Calculated properties

compound	symmetry	system	method	remark	result	experiment
AlWCo6	P4/mmm	-	LDA	-	mass per unit volume 11.00 g/cc; nearest-neighbor distance averaged over all atoms 2.455 angstrom; length of lattice vector a 3.517 angstrom; lattice constant c 6.886 angstrom; ⟨d_NN⟩ (W site, 12-fold coordination) 2.478 angstrom	-
Y12Co6Pb	No. 204	-	PBE	-	net magnetic moment μ 0.0 Bohr magnetons per atom	-
Li5F3Cl2	No. 166	at a pressure of 6 GPa	PET-OMAD-S+D3(BJ) (machine-learned potential)	-	cell volume per atom 10 Å³/atom	-
AgNbO3	No. 63	-	PBEsol	-	longest Ag bond length in the first coordination shell 2.905 angstrom	-
YGaAl2N4	P3m1	on the lattice of ScGaAl2N4	PBE	without LO-TO splitting	highest-frequency Γ mode without LO–TO splitting 829 cm-1	-
BaNbAsO6	No. 149	-	MACE-MPA-0 (machine-learned potential)	-	second-order elastic constant C44 31.35 GPa; Voigt-Reuss-Hill Poisson ratio ν_VRH 0.312; polycrystalline longitudinal elastic wave velocity v_l 5.398 km/s; transverse sound velocity v_t of the polycrystalline aggregate 2.819 km/s; Θ_D (elastic) 377.7 K	-
Ca2InCoO5	No. 9	-	r2SCAN	-	largest local magnetic moment (spin contribution) 2.890 μB	-
diamond-cubic Ge	Fd-3m	-	PBEsol	-	cell volume per atom 23 Å³/atom	volume 22.64 Å³/atom (298 K, diffraction)
BiRuO3	No. 161	+3% isotropic strain within the (0001) plane	PBE	-	near-Fermi-level density of states (DOS, window half-width ≈ 0.2 eV) 0.699 states/eV per atom; ΔE vs. the undeformed cell 21.61 meV per atom; mean in-plane normal stress in the tension-positive convention 9.396 GPa	-
ordered Mg0.25Hg0.25Zn0.5Te	No. 8	-	PBE	-	electron effective mass m* 0.06 m_0	-
1T-SnSSe	-	-	PBE+D3(BJ)	-	bulk modulus 35 GPa	-
GaAlAs2	P-4m2	-1.5% biaxial strain in the (001) plane	GW (G0W0@PBE)	-	theoretical energy gap 1.7 eV	-
cubic SrRuO3	Pm-3m	at 5 GPa	r2SCAN+rVV10	doubtful: it includes the strain energy of another functional's geometry	H − H(Cmcm) 2.120 meV per atom	-
WSeTe	-	nanosheet	PET-MAD-S 1.6 (machine-learned potential)	-	average two-dimensional elastic modulus E_2D 80.89 N/m	-
TaSiC2	P63mc	-	r2SCAN	-	cell volume per atom 12 Å³/atom	-
ordered In0.75Ga0.25S	No. 8	-	PBE+D3(BJ)	-	electron effective mass m* 0.16 m_0	-